DFT results

We ran HSE06 hybrid DFT on Sc4In3N7 (space group C2/m) and found that its calculated bandgap energy is 2.57 eV. Experiment gives unstrained CaSi2 (3-layer polytype, R-3m) a band gap of 0 eV (metallic, no gap). We ran GGA-PBEsol on 3R-calcium disilicide (space group R-3m, #166) (+2.4% biaxial (0001) strain at constant perpendicular cell length) and found that its calculated bandgap energy is 0.00 eV. Measurements on Sr2MgWO6 (I4/m) find an optical gap of 3.6 eV (at room temperature, from the onset of optical absorption). We ran rSCAN on tetragonal strontium magnesium tungstate and found that its calculated bandgap energy is 3.05 eV. When cubic Al4Sb3P (space group P-43m, #215) (+3% [111] uniaxial strain) is calculated with WC, the calculated bandgap energy is 0.67 eV.